Relaxed structures from a DFT study of Br on As's site in BAs (F-43m)

They can include metastable forms and reference structures, such as a clean host or a free molecule. Learned potentials proposed many of the starting structures, and made any amorphous part.

A periodic cell (As26B27Br, charge +2), relaxed in r2SCAN with forces of up to 0.12 eV/Å left:
54
Lattice="-7.1767 0 7.1767 0 7.1767 7.1767 -7.1767 7.1767 0" pbc="T T T"
B -4.783 2.392 2.395
B -2.389 4.786 2.417
B -0.124 2.523 2.512
B -4.66 7.052 2.507
As -3.59 3.586 3.583
As -5.995 5.962 3.603
As -8.389 8.36 3.604
B -2.392 2.413 4.79
B -9.567 4.786 4.784
B -4.763 4.784 4.79
B -0.015 4.789 4.791
B -7.167 7.186 4.795
B -2.387 7.16 4.792
B -4.789 9.562 4.795
As -6.003 3.609 5.958
As -8.371 5.983 5.972
As -3.588 5.985 5.984
As -10.744 8.352 5.958
As -5.979 8.375 5.985
As -8.367 10.764 5.984
B -4.66 2.519 7.046
B -0.109 7.06 7.058
B -7.17 4.802 7.181
B -2.389 4.786 7.166
B -9.553 7.183 7.181
B -4.783 7.18 7.181
B -7.174 9.569 7.182
B -2.403 9.565 7.181
B -4.784 11.946 7.181
As -8.39 3.611 8.34
As -10.742 5.96 8.341
As -5.978 5.989 8.37
Br -13.156 8.368 8.401
As -8.365 8.374 8.37
As -3.592 8.374 8.37
As -10.745 10.785 8.386
As -5.978 10.759 8.37
As -8.387 13.14 8.386
B -4.787 4.797 9.564
B -7.173 7.18 9.571
B -2.398 7.184 9.565
B -9.557 9.565 9.565
B -7.169 11.951 9.565
As -8.366 5.987 10.761
As -10.744 8.389 10.78
As -5.978 8.374 10.757
As -13.137 10.786 10.78
As -8.373 10.768 10.761
As -10.76 13.157 10.759
B -4.783 7.181 11.949
B -7.172 9.567 11.949
As -8.386 8.396 13.136
As -10.762 10.764 13.148
As -13.128 13.14 13.135

A periodic cell (As26B27Br), relaxed in r2SCAN with forces of up to 0.21 eV/Å left:
54
Lattice="-7.1767 0 7.1767 0 7.1767 7.1767 -7.1767 7.1767 0" pbc="T T T"
B -4.782 2.394 2.394
B -7.179 4.787 2.395
B -2.389 4.786 2.396
B -9.566 7.173 2.396
B -0.082 2.472 2.506
B -4.694 7.096 2.51
As -3.587 3.588 3.584
As -5.986 5.975 3.595
As -8.378 8.365 3.595
B -7.174 2.391 4.8
B -9.566 4.786 4.784
B -4.785 4.791 4.778
B -11.958 7.181 4.8
B -7.173 7.18 4.795
B -9.561 9.569 4.781
B -4.783 9.569 4.794
As -5.976 3.605 5.965
As -8.37 5.983 5.975
As -3.583 5.979 5.979
As -10.745 8.379 5.965
As -5.978 8.374 5.986
As -8.373 10.77 5.98
B -4.573 2.601 7.019
B -0.205 6.976 7.022
B -7.168 4.789 7.176
B -9.563 7.186 7.176
B -4.778 7.174 7.181
B -7.177 9.574 7.181
B -2.393 9.564 7.176
B -9.566 11.963 7.189
B -4.788 11.959 7.177
As -8.373 3.592 8.35
As -10.759 5.979 8.35
As -5.974 5.983 8.373
Br -13.154 8.371 8.436
As -8.369 8.379 8.373
As -3.586 8.37 8.372
As -10.743 10.784 8.373
As -5.983 10.766 8.372
As -8.388 13.142 8.373
B -7.174 7.178 9.571
B -9.566 9.575 9.573
B -11.953 11.962 9.571
As -8.368 5.983 10.761
As -10.754 8.383 10.772
As -5.978 8.374 10.767
As -13.146 10.773 10.77
As -8.367 10.764 10.763
As -10.765 13.161 10.764
B -9.572 7.18 11.956
B -14.348 11.957 11.956
As -8.387 8.371 13.141
As -13.157 13.144 13.142
As -10.763 10.766 13.152

A periodic cell (As26B27Br, atomic moments summing to 1 μB), relaxed in r2SCAN:
54
Lattice="-7.1767 0 7.1767 0 7.1767 7.1767 -7.1767 7.1767 0" pbc="T T T"
B -4.791 4.791 0.001
B -4.782 2.393 2.39
B -7.175 4.793 2.386
B -2.389 4.786 2.408
B -9.561 7.178 2.387
B -0.069 2.461 2.519
B -4.708 7.112 2.52
As -3.589 3.586 3.589
As -5.983 5.964 3.605
As -8.388 8.367 3.604
B -4.781 0.004 4.783
B -7.173 2.393 4.783
B -9.566 4.786 4.783
B -4.787 4.794 4.786
B -7.172 7.179 4.795
B -9.555 9.565 4.782
B -4.783 9.57 4.796
As -5.975 3.601 5.958
As -8.372 5.98 5.981
As -3.583 5.979 5.981
As -10.745 8.377 5.952
As -5.978 8.374 5.984
As -8.372 10.77 5.981
B -4.567 2.596 6.956
B -0.212 6.976 6.951
B -7.165 4.782 7.177
B -9.569 7.187 7.176
B -4.78 7.176 7.177
B -7.176 9.572 7.178
B -2.387 9.561 7.176
B -9.566 11.963 7.196
As -8.367 3.586 8.362
As -10.765 5.985 8.362
As -5.977 5.981 8.37
As -8.371 8.375 8.37
As -3.585 8.373 8.369
As -10.752 10.776 8.355
As -5.979 10.768 8.369
As -8.38 13.15 8.354
Br -13.162 8.366 8.617
B -7.174 7.178 9.567
B -9.57 9.573 9.564
B -11.956 11.957 9.563
As -8.367 5.986 10.766
As -10.744 8.383 10.78
As -5.978 8.374 10.762
As -13.147 10.784 10.78
As -8.369 10.767 10.758
As -10.762 13.16 10.758
B -9.578 7.185 11.959
B -14.343 11.954 11.962
As -8.387 8.373 13.127
As -13.156 13.148 13.132
As -10.761 10.768 13.159

A periodic cell (As26B27Br, charge -2), relaxed in r2SCAN with forces of up to 0.12 eV/Å left:
54
Lattice="-7.1767 0 7.1767 0 7.1767 7.1767 -7.1767 7.1767 0" pbc="T T T"
B -4.799 4.805 0.022
B -4.79 2.401 2.413
B -7.195 4.804 2.405
B -9.574 7.187 2.418
B -4.694 7.098 2.517
B -0.174 2.558 2.607
As -3.589 3.592 3.591
As -5.992 6.01 3.595
As -8.365 8.409 3.589
B -7.182 2.399 4.816
B -9.582 4.802 4.8
B -4.799 4.803 4.774
B -11.975 7.197 4.838
B -7.198 7.19 4.801
B -9.566 9.559 4.787
As -5.972 3.617 5.982
As -8.377 5.996 5.995
As -3.59 5.986 5.982
As -10.756 8.4 5.977
As -5.989 8.385 5.984
As -8.38 10.777 5.971
B -4.6 2.588 7.06
B -0.199 7.002 7.058
B -9.562 2.404 7.192
B -7.186 4.782 7.192
B -9.582 7.197 7.195
B -4.792 7.188 7.189
B -7.187 9.582 7.189
B -9.569 11.969 7.21
Br -12.951 8.18 8.099
As -8.36 3.579 8.398
As -10.755 5.976 8.392
As -5.983 5.987 8.384
As -8.379 8.389 8.382
As -3.591 8.377 8.384
As -10.764 10.797 8.382
As -5.993 10.778 8.384
As -8.402 13.164 8.381
B -9.568 4.794 9.561
B -7.186 7.187 9.591
B -9.578 9.589 9.581
B -11.967 11.966 9.596
As -8.374 5.984 10.767
As -10.786 8.391 10.773
As -5.985 8.383 10.778
As -13.193 10.76 10.766
As -8.377 10.775 10.772
As -10.785 13.178 10.773
B -9.583 7.198 11.953
B -11.968 9.592 11.975
B -14.342 11.963 11.959
As -8.398 8.369 13.16
As -10.775 10.774 13.171
As -13.182 13.151 13.155

A periodic cell (As26B27Br, charge -1, atomic moments summing to 0.5 μB), relaxed in r2SCAN with forces of up to 0.15 eV/Å left:
54
Lattice="-7.1767 0 7.1767 0 7.1767 7.1767 -7.1767 7.1767 0" pbc="T T T"
B -4.791 4.801 0.01
B -4.785 2.401 2.401
B -7.188 4.798 2.398
B -9.569 7.185 2.405
B -4.682 7.093 2.502
B -0.168 2.562 2.583
As -3.587 3.595 3.587
As -5.985 5.995 3.587
As -8.375 8.389 3.589
B -7.176 2.398 4.812
B -9.571 4.793 4.79
B -4.79 4.8 4.776
B -11.968 7.194 4.823
B -7.182 7.19 4.791
B -9.561 9.569 4.785
B -4.789 9.58 4.79
As -5.968 3.614 5.978
As -8.372 5.989 5.981
As -3.584 5.985 5.983
As -10.742 8.403 5.967
As -5.981 8.381 5.983
As -8.375 10.778 5.978
B -4.593 2.589 7.061
B -0.202 6.995 7.051
B -9.565 2.399 7.185
B -7.176 4.789 7.186
B -9.574 7.192 7.185
B -4.785 7.183 7.185
B -7.181 9.58 7.184
B -9.566 11.969 7.204
Br -12.948 8.194 8.158
As -8.371 3.593 8.377
As -10.746 5.971 8.377
As -5.98 5.987 8.376
As -8.375 8.387 8.377
As -3.587 8.377 8.374
As -10.754 10.796 8.375
As -5.986 10.775 8.376
As -8.395 13.157 8.373
B -9.568 4.793 9.565
B -7.179 7.186 9.579
B -9.572 9.589 9.578
B -11.962 11.968 9.582
As -8.372 5.986 10.765
As -10.768 8.385 10.765
As -5.982 8.383 10.775
As -13.166 10.773 10.766
As -8.368 10.771 10.767
As -10.773 13.172 10.773
B -9.575 7.194 11.955
B -14.342 11.965 11.963
As -13.179 13.148 13.149
As -8.391 8.367 13.155
As -10.768 10.771 13.159

A periodic cell (As26B27Br, charge +1, atomic moments summing to 0.5 μB), relaxed in r2SCAN with forces of up to 0.11 eV/Å left:
54
Lattice="-7.1767 0 7.1767 0 7.1767 7.1767 -7.1767 7.1767 0" pbc="T T T"
B -4.784 2.392 2.395
B -2.389 4.786 2.406
B -0.084 2.477 2.5
B -4.697 7.092 2.5
As -3.589 3.587 3.583
As -5.991 5.969 3.598
As -8.383 8.361 3.599
B -4.785 0.007 4.791
B -7.169 2.39 4.791
B -2.383 2.401 4.779
B -9.567 4.785 4.79
B -4.775 4.792 4.779
B -0.004 4.781 4.781
B -7.169 7.183 4.795
B -2.395 7.171 4.781
B -4.787 9.565 4.794
As -5.978 3.608 5.964
As -8.369 5.983 5.977
As -3.587 5.983 5.98
As -10.742 8.375 5.962
As -5.978 8.374 5.986
As -8.369 10.765 5.98
B -4.578 2.596 7.023
B -0.191 6.986 7.034
B -7.167 4.792 7.178
B -2.388 4.788 7.175
B -9.561 7.185 7.178
B -4.782 7.177 7.181
B -7.175 9.571 7.182
B -2.395 9.563 7.179
B -4.788 11.957 7.179
As -8.375 3.596 8.351
As -10.756 5.976 8.351
As -5.978 5.984 8.371
Br -13.161 8.369 8.435
As -8.369 8.374 8.371
As -3.589 8.374 8.371
As -10.732 10.796 8.377
As -5.978 10.764 8.371
As -8.398 13.131 8.381
B -4.78 4.793 9.568
B -7.172 7.18 9.571
B -2.397 7.178 9.569
B -9.559 9.572 9.568
B -7.175 11.954 9.569
As -8.367 5.985 10.759
As -10.75 8.387 10.774
As -5.978 8.374 10.766
As -13.142 10.779 10.774
As -8.37 10.765 10.768
As -10.763 13.159 10.767
As -8.388 8.376 13.14
As -13.152 13.142 13.141
As -10.764 10.764 13.154

A periodic cell (As26B27Br, atomic moments summing to 1 μB), relaxed in r2SCAN with forces of up to 0.18 eV/Å left:
54
Lattice="-7.1767 0 7.1767 0 7.1767 7.1767 -7.1767 7.1767 0" pbc="T T T"
B -0.151 2.485 2.447
B -2.441 4.794 2.363
B -4.637 7.007 2.579
As -3.637 3.602 3.558
As -6.011 5.987 3.572
As -8.419 8.369 3.569
B -2.43 2.403 4.748
B -0.051 4.79 4.749
B -4.838 4.796 4.76
B -7.212 7.184 4.766
B -2.442 7.188 4.764
B -4.823 9.568 4.764
As -6.012 3.617 5.944
As -3.636 5.987 5.95
As -10.782 8.386 5.946
As -8.414 5.992 5.955
As -6.025 8.384 5.957
As -8.418 10.773 5.952
B -4.639 2.581 7.021
B -0.21 7.057 7.058
B -7.214 4.793 7.16
B -2.435 4.797 7.159
B -9.61 7.189 7.16
B -4.829 7.184 7.154
B -7.222 9.579 7.158
B -2.445 9.575 7.159
B -4.83 11.975 7.164
Br -13.406 8.513 8.165
As -8.445 3.623 8.34
As -6.02 5.989 8.349
As -3.64 8.38 8.348
As -6.028 10.777 8.349
As -10.807 5.995 8.35
As -8.415 8.382 8.351
As -10.773 10.792 8.355
As -8.438 13.139 8.357
B -4.822 4.793 9.546
B -2.443 7.184 9.546
B -7.217 7.186 9.552
B -9.604 9.577 9.557
B -4.832 9.579 9.551
B -7.215 11.972 9.557
As -8.424 5.994 10.732
As -10.793 8.373 10.749
As -6.024 8.381 10.745
As -13.19 10.765 10.738
As -8.406 10.771 10.75
As -10.811 13.169 10.746
B -9.612 11.969 11.945
B -4.833 7.191 11.954
B -7.211 9.57 11.961
As -8.448 8.38 13.112
As -10.817 10.776 13.132
As -13.208 13.152 13.129

A periodic cell (As63B64Br, charge +2), relaxed in r2SCAN:
128
Lattice="-9.5689 0 9.5689 0 9.5689 9.5689 -9.5689 9.5689 0" pbc="T T T"
B -4.784 4.781 0.001
B -2.405 4.799 2.407
B -4.773 7.167 2.403
B -0.14 2.528 2.532
B -7.053 9.441 2.515
As -3.596 3.588 3.586
As -5.98 5.973 3.584
As -8.391 8.347 3.612
As -10.796 10.747 3.616
B -2.407 2.408 4.798
B -4.782 4.788 4.782
B -0.015 4.799 4.797
B -11.961 7.176 4.783
B -7.162 7.165 4.793
B -9.566 9.572 4.796
B -4.773 9.556 4.793
B -7.18 11.958 4.793
As -5.979 3.589 5.967
As -8.375 5.981 5.977
As -3.587 5.982 5.977
As -10.767 8.368 5.983
As -5.982 8.374 5.984
As -13.157 10.759 5.979
As -8.373 10.765 5.987
As -10.765 13.157 5.987
B -4.77 2.408 7.159
B -11.959 4.784 7.175
B -7.159 4.798 7.16
B -2.394 4.788 7.173
B -9.564 7.178 7.177
B -4.784 7.177 7.172
B -0.014 7.166 7.162
B -11.957 9.572 7.176
B -7.177 9.569 7.178
B -2.402 9.554 7.163
B -9.568 11.962 7.179
B -4.785 11.957 7.175
B -7.179 14.351 7.175
As -8.387 3.616 8.345
As -15.519 10.745 8.34
As -10.766 5.985 8.367
As -5.981 5.99 8.37
As -13.149 8.368 8.365
As -8.372 8.375 8.372
As -3.596 8.373 8.37
As -10.762 10.765 8.372
As -5.981 10.764 8.371
As -13.148 13.156 8.37
As -8.372 13.155 8.373
As -10.764 15.541 8.371
B -7.03 2.533 9.422
B -0.127 9.436 9.44
B -4.769 4.8 9.55
B -9.565 4.796 9.571
B -11.958 7.178 9.57
B -7.177 7.182 9.567
B -2.404 7.165 9.551
B -14.337 9.571 9.568
B -9.567 9.571 9.568
B -4.788 9.569 9.566
B -11.956 11.961 9.567
B -7.177 11.96 9.567
B -2.402 11.957 9.57
B -9.569 14.348 9.567
B -7.179 16.731 9.568
As -10.791 3.615 10.748
As -15.524 8.349 10.743
As -13.157 5.981 10.76
As -8.373 5.99 10.762
As -10.763 8.374 10.762
As -5.982 8.375 10.761
Br -17.944 10.771 10.769
As -13.148 10.764 10.762
As -8.372 10.766 10.762
As -3.597 10.765 10.762
As -15.521 13.186 10.777
As -10.764 13.156 10.764
As -5.982 13.155 10.761
As -8.372 15.54 10.762
As -13.155 15.551 10.766
As -10.791 17.916 10.779
B -7.179 4.798 11.955
B -9.569 7.182 11.959
B -4.787 7.179 11.954
B -11.956 9.57 11.958
B -7.177 9.571 11.956
B -2.407 9.571 11.956
B -14.341 11.958 11.954
B -9.567 11.96 11.957
B -4.789 11.962 11.959
B -7.176 14.349 11.958
B -11.96 14.352 11.956
B -9.566 16.731 11.956
As -10.764 5.989 13.155
As -13.15 8.375 13.153
As -8.372 8.376 13.152
As -15.526 10.78 13.177
As -10.763 10.766 13.153
As -5.982 10.764 13.152
As -17.926 13.186 13.181
As -13.153 13.16 13.158
As -8.372 13.155 13.152
As -10.768 15.543 13.16
As -15.545 15.554 13.157
As -13.162 17.936 13.158
B -7.18 7.179 14.348
B -9.568 9.57 14.345
B -4.787 9.572 14.348
B -11.959 11.958 14.349
B -7.176 11.962 14.345
B -9.564 14.35 14.35
B -11.963 7.178 14.351
B -14.353 14.354 14.35
As -10.764 8.373 15.538
As -13.156 10.767 15.547
As -8.372 10.765 15.537
As -10.768 13.159 15.543
As -13.156 15.547 15.547
As -17.937 15.551 15.548
As -15.545 17.935 15.541
As -15.546 13.16 15.55
B -7.179 9.571 16.727
B -9.564 11.957 16.732
B -14.353 16.745 16.743
As -10.785 10.779 17.917
As -13.159 13.157 17.935
As -15.544 15.542 17.935
As -17.924 17.917 17.913

A periodic cell (As63B64Br, atomic moments summing to 1 μB), relaxed in r2SCAN:
128
Lattice="-9.5689 0 9.5689 0 9.5689 9.5689 -9.5689 9.5689 0" pbc="T T T"
B -2.383 2.381 0.004
B -4.784 4.786 0.005
B -7.187 7.184 0.003
B -2.389 0 2.39
B -7.179 4.786 2.392
B -2.387 4.78 2.401
B -4.79 7.183 2.4
B -7.107 9.496 2.552
B -9.64 12.029 2.553
As -3.591 3.585 3.591
As -5.985 5.98 3.591
As -8.388 8.341 3.632
As -10.797 10.754 3.634
B -4.782 0 4.783
B -9.57 4.788 4.782
B -4.784 4.786 4.785
B -11.962 7.175 4.789
B -7.173 7.169 4.802
B -2.394 7.176 4.785
B -9.573 9.568 4.811
B -4.775 9.563 4.802
B -11.971 11.965 4.803
B -7.176 11.964 4.808
B -9.574 14.365 4.804
As -5.981 3.588 5.976
As -8.375 5.987 5.976
As -3.59 5.981 5.984
As -10.771 8.365 5.995
As -5.98 8.372 5.994
As -13.15 10.764 5.977
As -8.373 10.765 5.999
As -10.767 13.159 5.996
B -11.957 4.781 7.18
B -7.182 4.805 7.154
B -14.356 7.179 7.179
B -9.569 7.172 7.184
B -4.783 7.177 7.185
B -11.964 9.569 7.184
B -7.176 9.568 7.189
B -14.333 11.955 7.154
B -9.57 11.962 7.189
B -4.78 11.96 7.184
B -11.962 14.356 7.185
B -7.177 14.356 7.184
As -8.367 3.61 8.338
As -15.527 10.77 8.34
As -10.763 5.973 8.381
As -5.984 5.981 8.373
As -13.161 8.373 8.38
As -8.374 8.369 8.378
As -3.587 8.376 8.375
As -10.767 10.763 8.379
As -5.977 10.765 8.38
As -13.155 13.152 8.373
As -8.372 13.159 8.38
As -10.761 15.551 8.376
B -6.944 2.623 9.316
B -0.228 9.337 9.324
B -9.558 4.776 9.574
B -4.765 4.804 9.57
B -11.961 7.175 9.573
B -7.175 7.178 9.572
B -14.359 9.58 9.57
B -9.568 9.569 9.573
B -4.785 9.567 9.573
B -11.959 11.963 9.572
B -7.177 11.96 9.573
B -9.57 14.353 9.573
B -11.978 16.73 9.576
As -15.522 13.182 10.747
As -10.753 3.576 10.77
As -13.157 5.981 10.77
As -8.371 5.979 10.766
As -15.562 8.386 10.765
As -10.764 8.372 10.767
As -5.98 8.372 10.769
As -13.158 10.766 10.766
As -8.373 10.765 10.769
As -3.585 10.763 10.766
As -10.765 13.157 10.77
As -5.981 13.157 10.767
As -13.156 15.548 10.768
As -8.375 15.551 10.766
As -10.787 17.92 10.752
Br -17.922 10.791 11.029
B -7.178 4.778 11.956
B -9.566 7.177 11.961
B -11.961 9.571 11.96
B -7.176 9.568 11.963
B -14.358 11.961 11.956
B -9.569 11.961 11.964
B -4.784 11.959 11.96
B -11.963 14.354 11.963
B -14.353 16.743 11.962
B -9.571 16.748 11.957
As -10.762 5.984 13.159
As -13.154 8.377 13.158
As -8.372 8.372 13.159
As -15.517 10.775 13.201
As -10.766 10.765 13.159
As -5.979 10.764 13.157
As -17.934 13.191 13.204
As -13.16 13.157 13.157
As -8.373 13.158 13.157
As -15.549 15.544 13.156
As -10.767 15.551 13.157
As -13.155 17.939 13.158
B -7.177 11.961 14.349
B -9.57 9.567 14.351
B -11.965 11.961 14.352
B -14.353 14.353 14.357
B -16.745 16.741 14.351
As -10.766 8.371 15.548
As -13.164 10.765 15.545
As -8.373 10.765 15.544
As -10.764 13.156 15.546
As -17.94 15.543 15.547
As -15.551 17.94 15.546
As -15.543 13.161 15.564
As -13.158 15.547 15.555
B -11.98 9.576 16.725
B -7.178 9.572 16.738
B -9.566 11.959 16.739
B -19.13 16.727 16.725
As -10.783 10.759 17.911
As -13.152 13.156 17.949
As -15.55 15.555 17.948
As -17.946 17.923 17.911

A periodic cell (As63B64Br, charge -1, atomic moments summing to 0.5 μB), relaxed in r2SCAN with forces of up to 0.13 eV/Å left:
128
Lattice="-9.5689 0 9.5689 0 9.5689 9.5689 -9.5689 9.5689 0" pbc="T T T"
B -2.392 2.397 0.006
B -4.783 4.784 0.001
B -2.391 0.008 2.391
B -4.784 2.394 2.393
B -7.176 4.786 2.395
B -9.57 7.178 2.392
B -7.046 9.44 2.518
B -0.207 2.6 2.598
As -3.585 3.59 3.586
As -5.976 5.981 3.588
As -8.373 8.362 3.604
As -10.78 10.774 3.602
B -4.784 0.002 4.785
B -7.176 2.394 4.784
B -9.57 4.786 4.786
B -4.784 4.784 4.784
B -11.961 7.179 4.785
B -7.178 7.171 4.787
B -9.569 9.578 4.781
B -11.973 11.954 4.796
As -5.979 3.589 5.979
As -8.371 5.983 5.977
As -3.586 5.983 5.981
As -10.761 8.376 5.978
As -5.979 8.375 5.978
As -13.155 10.766 5.98
As -8.369 10.766 5.978
As -10.761 13.156 5.978
B -7.181 0.009 7.184
B -9.567 2.395 7.181
B -4.766 2.394 7.159
B -11.96 4.786 7.18
B -7.182 4.791 7.167
B -14.352 7.179 7.179
B -9.567 7.178 7.174
B -4.785 7.179 7.179
B -11.959 9.572 7.177
B -7.176 9.57 7.175
B -9.567 11.963 7.176
B -11.958 14.352 7.178
B -7.176 14.354 7.176
As -15.513 10.781 8.342
As -8.371 3.609 8.364
As -10.761 5.983 8.373
As -5.98 5.979 8.372
As -13.156 8.377 8.374
As -8.371 8.374 8.372
As -3.585 8.375 8.371
As -10.762 10.767 8.373
As -5.98 10.765 8.372
As -13.153 13.157 8.373
As -8.372 13.158 8.373
As -10.763 15.549 8.372
B -6.999 2.573 9.406
B -0.177 9.395 9.408
B -9.567 4.787 9.575
B -16.745 7.182 9.57
B -11.96 7.179 9.57
B -7.175 7.179 9.567
B -14.355 9.575 9.572
B -9.568 9.57 9.569
B -4.784 9.569 9.568
B -11.958 11.963 9.57
B -7.176 11.962 9.569
B -14.34 14.363 9.576
B -9.568 14.354 9.571
B -11.969 16.734 9.574
Br -17.751 10.581 10.627
As -10.777 3.603 10.77
As -13.157 5.982 10.763
As -8.372 5.986 10.765
As -15.514 8.341 10.773
As -10.763 8.375 10.766
As -5.98 8.373 10.764
As -13.153 10.767 10.768
As -8.372 10.768 10.766
As -3.59 10.766 10.762
As -15.53 13.181 10.765
As -10.764 13.159 10.765
As -5.981 13.157 10.766
As -13.155 15.549 10.764
As -8.371 15.55 10.766
As -10.787 17.925 10.764
B -11.972 4.799 11.949
B -7.179 4.788 11.959
B -14.335 7.163 11.962
B -9.569 7.18 11.964
B -4.782 7.177 11.96
B -11.958 9.571 11.964
B -7.176 9.57 11.962
B -14.349 11.966 11.961
B -9.569 11.964 11.964
B -11.96 14.355 11.963
As -10.763 5.979 13.156
As -13.155 8.374 13.158
As -8.371 8.375 13.159
As -15.537 10.771 13.172
As -10.764 10.768 13.16
As -5.98 10.767 13.156
As -17.945 13.173 13.168
As -13.153 13.159 13.159
As -8.371 13.158 13.158
As -15.549 15.552 13.157
As -10.763 15.55 13.157
As -13.155 17.943 13.155
B -11.957 7.179 14.351
B -14.346 9.575 14.355
B -9.57 9.57 14.353
B -16.75 11.966 14.35
B -11.96 11.965 14.356
B -19.126 14.366 14.363
B -14.353 14.356 14.353
B -16.745 16.748 14.357
As -10.765 8.374 15.549
As -13.156 10.765 15.546
As -8.376 10.769 15.549
As -15.548 13.157 15.549
As -10.764 13.158 15.552
As -17.94 15.549 15.55
As -13.156 15.55 15.55
As -15.549 17.945 15.555
B -9.567 7.164 16.73
B -11.964 9.577 16.737
B -14.352 11.96 16.742
As -10.782 10.769 17.934
As -13.157 13.155 17.94
As -15.549 15.549 17.942
As -17.951 17.911 17.913

A periodic cell (As63B64Br, charge +1, atomic moments summing to 0.5 μB), relaxed in r2SCAN:
128
Lattice="-9.5689 0 9.5689 0 9.5689 9.5689 -9.5689 9.5689 0" pbc="T T T"
B -4.785 4.782 0.004
B -7.176 4.782 2.393
B -2.398 4.794 2.401
B -4.778 7.174 2.399
B -0.14 2.491 2.535
B -7.099 9.444 2.512
As -3.593 3.588 3.587
As -5.981 5.979 3.587
As -8.393 8.336 3.623
As -10.803 10.747 3.625
B -4.787 0.002 4.784
B -7.174 2.395 4.782
B -2.406 2.398 4.796
B -9.566 4.782 4.785
B -4.783 4.788 4.78
B -0.009 4.793 4.792
B -7.172 7.167 4.795
B -2.394 7.177 4.783
B -9.573 9.566 4.802
B -4.781 9.561 4.787
B -7.181 11.957 4.794
As -5.976 3.592 5.972
As -8.374 5.988 5.973
As -3.588 5.982 5.979
As -10.772 8.365 5.99
As -5.982 8.373 5.984
As -13.151 10.763 5.974
As -8.375 10.762 5.989
As -10.766 13.155 5.985
B -4.759 2.395 7.148
B -7.173 4.811 7.148
B -7.172 0.011 7.172
B -9.559 2.395 7.174
B -11.959 4.781 7.179
B -2.392 4.785 7.174
B -14.353 7.175 7.178
B -9.566 7.175 7.179
B -4.784 7.179 7.174
B -0.007 7.172 7.168
B -11.961 9.571 7.179
B -7.176 9.568 7.18
B -2.395 9.561 7.17
B -9.57 11.962 7.18
B -4.784 11.957 7.177
B -7.179 14.35 7.177
As -8.363 3.623 8.336
As -15.514 10.775 8.338
As -10.764 5.978 8.373
As -5.979 5.985 8.368
As -13.156 8.371 8.372
As -8.372 8.371 8.374
As -3.59 8.372 8.371
As -10.766 10.765 8.374
As -5.979 10.763 8.374
As -13.152 13.158 8.369
As -8.373 13.156 8.376
As -10.766 15.547 8.37
B -6.927 2.64 9.317
B -0.122 9.437 9.484
B -9.557 4.786 9.568
B -4.757 4.812 9.563
B -11.958 7.177 9.569
B -7.172 7.179 9.566
B -2.406 7.163 9.561
B -14.348 9.579 9.565
B -9.566 9.571 9.568
B -4.786 9.565 9.568
B -11.958 11.964 9.567
B -7.176 11.96 9.568
B -2.399 11.955 9.574
B -9.573 14.351 9.568
B -7.18 16.734 9.572
As -15.538 8.361 10.749
As -10.779 3.602 10.753
As -13.156 5.983 10.762
As -8.37 5.986 10.762
As -10.763 8.374 10.762
As -5.982 8.373 10.766
Br -18.01 10.683 10.835
As -13.152 10.767 10.763
As -8.371 10.766 10.765
As -3.597 10.762 10.765
As -15.513 13.193 10.754
As -10.764 13.155 10.767
As -5.983 13.155 10.765
As -8.375 15.539 10.766
As -13.151 15.555 10.768
As -10.803 17.903 10.78
B -7.175 4.788 11.949
B -9.567 7.18 11.959
B -4.787 7.176 11.958
B -11.958 9.571 11.958
B -7.177 9.57 11.961
B -2.41 9.565 11.963
B -14.35 11.964 11.95
B -9.568 11.961 11.961
B -4.788 11.961 11.962
B -11.962 14.351 11.958
B -9.573 16.727 11.963
As -10.763 5.988 13.156
As -13.152 8.376 13.154
As -8.372 8.374 13.156
As -15.54 10.778 13.166
As -10.764 10.766 13.156
As -5.982 10.765 13.157
As -17.928 13.173 13.173
As -13.156 13.157 13.158
As -8.372 13.156 13.157
As -15.549 15.548 13.158
As -10.772 15.539 13.164
As -13.166 17.933 13.164
B -7.176 7.178 14.351
B -9.568 9.571 14.35
B -11.961 11.96 14.352
B -14.354 14.352 14.352
B -11.964 16.741 14.357
As -10.764 8.374 15.542
As -13.157 10.765 15.547
As -8.371 10.767 15.544
As -10.766 13.156 15.549
As -17.937 15.55 15.548
As -15.546 13.158 15.552
As -13.158 15.544 15.553
As -15.548 17.939 15.551
As -10.773 10.776 17.932
As -13.159 13.156 17.942
As -15.547 15.543 17.94
As -17.925 17.927 17.926

A periodic cell (As26B27Br, charge +2), relaxed in HSE06:
54
Lattice="-7.1767 0 7.1767 0 7.1767 7.1767 -7.1767 7.1767 0" pbc="T T T"
B -2.397 0.012 2.384
B -4.78 2.395 2.394
B -2.39 4.786 2.422
B -0.123 2.521 2.516
B -4.661 7.052 2.513
As -3.591 3.584 3.587
As -5.998 5.957 3.609
As -8.394 8.358 3.61
B -2.393 2.412 4.797
B -4.763 4.782 4.795
B -0.015 4.79 4.796
B -7.166 7.187 4.797
B -2.385 7.16 4.796
B -4.789 9.562 4.797
As -6.009 3.609 5.957
As -8.374 5.981 5.965
As -3.588 5.986 5.986
As -10.744 8.345 5.957
As -5.977 8.374 5.986
As -8.367 10.764 5.987
B -4.667 2.512 7.049
B -0.106 7.066 7.057
B -7.174 4.803 7.183
B -2.389 4.787 7.168
B -9.552 7.179 7.183
B -4.782 7.18 7.182
B -7.172 9.568 7.181
B -2.403 9.57 7.182
B -4.782 11.946 7.182
As -8.393 3.613 8.345
As -10.74 5.958 8.344
As -5.981 5.992 8.366
Br -13.156 8.369 8.416
As -8.361 8.372 8.366
As -3.594 8.377 8.366
As -10.745 10.786 8.384
As -5.975 10.756 8.366
As -8.386 13.14 8.384
B -4.791 4.797 9.561
B -7.175 7.178 9.571
B -9.56 9.559 9.56
B -7.165 11.951 9.561
As -5.978 8.375 10.747
As -8.373 10.766 10.749
As -10.759 13.159 10.75
As -8.364 5.988 10.763
As -10.74 8.39 10.785
As -13.136 10.791 10.785
B -4.785 7.182 11.943
B -7.171 9.566 11.943
B -9.566 11.962 11.951
As -8.388 8.403 13.134
As -10.759 10.768 13.142
As -13.124 13.14 13.135
